DFT results

Within LDA, Bi3GaO in Pm-3m is found to have a heat of formation of -0.15 eV/atom.
Ta5Pb in Cmmm was studied in r2SCAN+SOC, where its electronic density of states near the Fermi level (within about 0.2 eV) equals 0.664 states/eV per atom.
Within HSE06, LaCuGe3 in I4mm (remark: without LO-TO splitting) is found to have a highest phonon wavenumber at q = 0 (without LO–TO splitting) of 221 cm^-1.
Within PET-OMAD-S (machine-learned potential), CsLuO2 in P63/mmc is found to have a polycrystalline shear modulus in the Voigt-Reuss-Hill approximation of 59.79 GPa, a Young's modulus (Voigt–Reuss–Hill average) of 151.7 GPa, an elastic constant C11 of 169.9 GPa, an elastic constant C12 of 84.05 GPa, an elastic constant C13 of 53.53 GPa and an elastic constant C33 of 271.6 GPa.
Sc3In3GaN7 in R3m was studied in r2SCAN, where its cell volume per atom equals 11.6 Å³/atom.
Within optB88-vdW, ZrTaRu2 in Fm-3m is found to have a heat of formation of -0.49 eV/atom.
Within GAM, SrRu2GeP in I4mm is found to have a cell volume per atom of 18.6 Å³/atom.
CdMg3SeTe3 in Amm2 was studied in PBEsol (remark: doubtful), where its static relative permittivity equals 8.7.
Within PBEsol, Mo3Cu2 in I4/mmm is found to have a cell volume per atom of 13.9 Å³/atom.
AgLaYAl in F-43m was studied in AM05, where its electronic density of states near the Fermi level (within about 0.2 eV) equals 1.085 states/eV per atom and its Fermi-surface average of vF equals 1.991 10⁵ m/s.
Within mBEEF, TiCuAl3 in I4mm is found to have a cell volume per atom of 14.7 Å³/atom.
InBNP in R3m (P = 15 GPa) was studied in HSEsol, where its calculated energy band gap equals 1.11 eV.
LaNiAl4Ge2 in R-3m (-2% biaxial strain in the (0001) plane) was studied in MACE-MPA-0 (machine-learned potential) (remark: without LO-TO splitting), where its highest phonon wavenumber at q = 0 (without LO–TO splitting) equals 301 cm^-1.
SrZn2InSi in I4mm was studied in PBEsol, where its elastic constant C33 equals 123.1 GPa, its elastic constant C44 equals 42.24 GPa, its directionally averaged bare plasma frequency equals 4.495 eV, its free-carrier plasma energy in the ab plane equals 5.122 eV, its Drude plasma energy ħω_p along the c axis equals 2.858 eV and its directionally averaged resistivity–mean free path product equals 22.32 10⁻¹⁶ Ω m².
Within LDA, GeC2O4 in C2/c (remark: doubtful) is found to have an effective mass of electrons of 3.30 mₑ.
Within LDA, Rb2HfCl2Br4 in C2/m is found to have an effective mass of electrons of 1.45 mₑ.
Within optB88-vdW, Ti2Sn in P63/mmc is found to have a cell volume per atom of 18.2 Å³/atom. In experiments on it, the volume is 17.81 Å³/atom (diffraction).
Within PBEsol, HfNb3CN3 in Pm-3m is found to have a lowest Γ-point phonon frequency excluding acoustic modes (imaginary reported as negative) of 132.4 cm^-1, an electron-phonon mass enhancement parameter λ of 1.781 and an electron MFP at 300 K of 1.818 nm.
Ca3GeO in Imma was studied in HSE06, where its maximum zone-centre phonon frequency ω_max of the modelled cell equals 382.1 cm^-1.
Within rMS-RPBEl, In2AlGaSSe3 in Cm is found to have an effective mass of electrons of 0.20 mₑ.
Within HISS, Cu2CdGeS2Se2 in Fmm2 is found to have a calculated minimum direct energy gap of 1.838 eV.
Within LDA, GaAlTeS2 in Cmc21 (remark: doubtful: the cell and its end members may not have kept one structure) is found to have an alloy formation enthalpy from the Cmc21 parent compounds GaAlS3 and GaAlTe3 of 62.35 meV per atom.
Within SevenNet-l3i5 (machine-learned potential), Al6TeO12 in R-3 is found to have a cell volume per atom of 9.3 Å³/atom.
Within HSE12+SOC, HfNb2RuN4 in P3m1 is found to have a calculated energy band gap of 0.00 eV.
CoPdNi4 in P3m1 (+1.2% uniaxial strain parallel to [11-20]) was studied in SCAN+rVV10, where its electronic density of states near the Fermi level (within about 0.2 eV) equals 0.896 states/eV per atom, its spin polarization around the Fermi energy equals -65.29 % and its largest on-site spin moment equals 1.990 Bohr magnetons.
Within HSE06, ZrAuIn in F-43m (under biaxial strain of -1.5% in the (111) plane) is found to have a calculated minimum direct energy gap of 0.803 eV.
Within MACE-MPA-0 (machine-learned potential), ordered AuIn0.5Al1.5 in P-4m2 is found to have a lowest Γ-point phonon frequency excluding acoustic modes (imaginary reported as negative) of 63.66 cm^-1.
Ti5Co in P4/mmm was studied in r2SCAN, where its total magnetic moment per atom equals 0.04 Bohr magnetons per atom.
Within PBEsol, Mg3Cu2Tl in P4/mmm is found to have a lowest Γ-point phonon frequency excluding acoustic modes (imaginary reported as negative) of 43.13 cm^-1.
Within SevenNet-0 (machine-learned potential), WNi3Mg2 in P4/mmm (remark: doubtful: it relaxed to a cell whose proportions differ from the given one's by over 8%) is found to have an incompressibility of 132 GPa.
SrCa4CdSe6 in C2/m (-2.4% biaxial strain in the (010) plane) was studied in PBEsol, where its cell volume per atom equals 24.8 Å³/atom.
BeAg2HfTe3Se in P1 was studied in PBE0, where its calculated energy band gap equals 2.61 eV.